Computed values

Q: What does r²SCAN give for SnWO5 (Pmn2_1, No. 31) (remark: doubtful: it includes the strain energy of another functional's geometry)?
A: The E_form is -1.95 eV per atom.

Task: estimate the r²SCAN result for Ba2GaTaO6 (Fm-3m, No. 225).
Answer: lattice parameter along the a axis 8.071 angstrom, density 7.850 g/cc and average nearest-neighbor distance 2.176 angstrom

Task: estimate the GGA-PBE result for FeB-type TiSi (remark: doubtful: it includes the strain energy of another functional's geometry).
Answer: E_form -0.76 eV per atom
As measured, TiSi (Pnma) has a formation enthalpy of -159 kJ/mol.

Task: estimate the rigid-ion Morse (force field) result for ordered BaZr0.5Ti0.5O3 (P4/mmm, No. 123) (-4.5% isotropic strain within the (001) plane).
Answer: strain energy per atom 68.95 meV per atom and mean in-plane stress (negative in compression) -19.52 GPa

Q: What does GGA-PBEsol give for LiGaSiO4 (C2/m, No. 12)?
A: The volume per atom is 9.5 Å³ per atom.
Measurements on LiGaSiO4 (R3) find a volume of 11.64 Å³/atom (diffraction).

Task: estimate the r2SCAN+D3(BJ) result for Sc2AlB3N6 (P3m1, No. 156) (in the Ga2AlB3N6 lattice).
Answer: average nearest-neighbor distance 1.765 angstrom and average distance from the Sc site to its first coordination shell 2.100 angstrom

Q: What does GGA-PBE give for a two-dimensional structure of Al3Se2S (remark: doubtful)?
A: The hole effective mass (harmonic mean over directions) is 2.950 m_0.

Task: estimate the PBEsol+D3 result for zinc-blende GaBi.
Answer: near-Fermi-level density of states (DOS, window half-width ≈ 0.2 eV) 0.088 states/eV per atom, isotropic shear modulus μ (Hill approximation) 21.99 GPa, Young's modulus (Voigt–Reuss–Hill average) 56.90 GPa, elastic constant C11 65.21 GPa, elastic constant C12 36.41 GPa and elastic constant C44 29.21 GPa

Task: estimate the GGA-PBE result for ZrPtGe (F-43m, No. 216).
Answer: hole effective mass (harmonic mean over directions) 0.374 m_0, isotropic shear modulus μ (Hill approximation) 59.84 GPa, Young's modulus (Voigt–Reuss–Hill average) 157.8 GPa, elastic constant C11 203.4 GPa, elastic constant C12 115.4 GPa and elastic constant C44 73.47 GPa

Q: What does GGA-PBEsol give for a two-dimensional structure of ordered W0.5Mo0.5Se2?
A: The electron affinity (EA) is 3.69 eV.

Q: What does r²SCAN give for ordered Ge0.75Si0.25O2 (C2, No. 5) (+2% isotropic strain within the (001) plane)?
A: The lattice parameter along the a axis is 7.187 angstrom, the unit-cell edge length b is 7.179 angstrom, the lattice constant c is 6.987 angstrom, the density is 3.445 g/cc, the average nearest-neighbor distance is 1.693 angstrom and the d_min(Si–first shell) is 1.622 angstrom.

Task: estimate the rev-vdW-DF2 result for ZrSSe (P3m1, No. 156).
Answer: volume per atom 24.0 Å³ per atom

Task: estimate the PET-OMAD-S (machine-learned potential) result for CSi3 (P3m1).
Answer: volume per atom 14.5 Å³ per atom

Q: What does LDA give for BaSrZr2O6 (R3m)?
A: The lowest zone-center optical phonon frequency (negative if imaginary) is -153.3 1/cm.

Q: What does PBE+D4 give for rock-salt LiCl (Fm-3m, No. 225) (+2% isotropic strain within the (001) plane)?
A: The volume per atom is 16.8 Å³ per atom.
Experimentally, unstrained LiCl (Fm-3m) has a volume of 17.00 Å³/atom (diffraction).

Task: estimate the EAM (force field) result for Al2Cu (P4/mmm, No. 123) (P = 9 GPa).
Answer: enthalpy with the I4/mmm phase taken as zero 319.2 meV per atom

Task: estimate the MACE-MPA-0 (machine-learned potential) result for TiIrO4 (Cmmm) (+5.4% shear strain between [010] and [100]).
Answer: strain energy per atom 2.912 meV per atom and shear component of the stress tensor 1.534 GPa

Task: estimate the LDA result for ordered MoSe0.5Te1.5 (P3m1, No. 156).
Answer: theoretical E_g (direct) 0.794 eV

Q: What does RPBE give for a two-dimensional structure of ZrSnSe4 (isotropic in-plane strain of -1%)?
A: The E_vac − E_F is 5.65 eV.

Task: estimate the r²SCAN result for Mg2Mn3AlSe8 (R-3m) (remark: doubtful: it includes the strain energy of another functional's geometry).
Answer: E_form -0.96 eV per atom

Task: estimate the LDA result for BiSbS3 (Cm) (remark: doubtful: it includes the strain energy of another functional's geometry).
Answer: E_form -0.36 eV per atom

Task: estimate the r²SCAN result for RbScHf2O6 (Amm2, No. 38) (P = 7.5 GPa).
Answer: theoretical energy gap 3.98 eV

Q: What does PW91 give for Fe2PtCo (Pmmm, No. 47) (in the Fe2PtPd lattice)?
A: The near-Fermi-level density of states (DOS, window half-width ≈ 0.2 eV) is 1.061 states/eV per atom, the average band velocity magnitude at E_F is 2.965 10⁵ m/s, the spin polarization near E_F is -68.37 % and the maximum site-projected spin moment is 2.822 Bohr magnetons.

Task: estimate the PET-MAD-S 1.6 (machine-learned potential) result for body-centered tetragonal Sn (I4/mmm, No. 139).
Answer: volume per atom 26.9 Å³ per atom
Experiment gives Sn (I4/mmm) a volume of 29.51 Å³/atom (diffraction).

Task: estimate the vdW-DF-C09 result for In3AsSb2 (Imm2).
Answer: lowest zone-center optical phonon frequency (negative if imaginary) 35.07 1/cm

Q: What does GGA-PBEsol give for ordered Na0.5Li0.5MnO2 (P2, No. 3) (under uniaxial strain of -3% in the [001] direction)?
A: The hole effective mass (harmonic mean over directions) is 0.929 m_0, the maximum site-projected spin moment is 2.978 Bohr magnetons, the strain energy per atom is 5.418 meV per atom and the axial stress under uniaxial loading (tensile positive) is -5.953 GPa.

Task: estimate the Stillinger-Weber (force field) result for a two-dimensional structure of WS2 (isotropic in-plane strain of +3%).
Answer: strain energy per atom 23.04 meV per atom and average in-plane stress σ_2D (+ tensile, − compressive) 4.072 N/m

Task: estimate the AM05 result for rock-salt HfC (Fm-3m, No. 225).
Answer: bulk modulus K 258 GPa
In experiments on it, the bulk modulus is 241 GPa (298 K).

Q: What does vdW-DF-C09 give for Sr2TiSnO6 (Fm-3m, No. 225)?
A: The electron band mass is 0.46 m_0.

Q: What does PET-OMat-S (machine-learned potential) give for Ti3C2Si (P6_3/mmc, No. 194)?
A: The E_form is -0.87 eV per atom.

Task: estimate the PET-OMat-S (machine-learned potential) result for ThCoZn4 (Cmcm) (remark: without LO-TO splitting).
Answer: highest Γ-point phonon frequency 239 1/cm

Q: What does GGA-PBEsol give for ordered PbZr0.5Ti0.5O3 (P4/mmm, No. 123)?
A: The volume per atom is 13.1 Å³ per atom.